DFT results

HSE06 gives the (10-14) face of YTlTe2 in R-3m, no. 166 (outermost layer Te, subsurface TlY, from the bulk band edges) an E_vac − E_CBM of 3.06 eV.
r2SCAN+rVV10 gives the (1 0 2) face of BeCu2SiTe4 in I-42m, no. 121 (outermost layer BeCu2SiTe4, subsurface BeCu2SiTe4, from the bulk band edges) an E_vac − E_CBM of 4.45 eV.
r²SCAN predicts that the (100) surface of orthorhombic BaSi2 in Pnma (ending in Ba over Si, Ba and 3 Si, from the bulk band edges) has an E_vac − E_CBM of 2.41 eV. Measurements on BaSi2 (Pnma) find an electron affinity of 3.2 eV (film).
HSE06 predicts that the (0 1 1) face of KH3S2O8 in P2_1/c, no. 14 (outermost layer 2 O, subsurface H, from the bulk band edges) has an E_vac − E_CBM of 1.09 eV.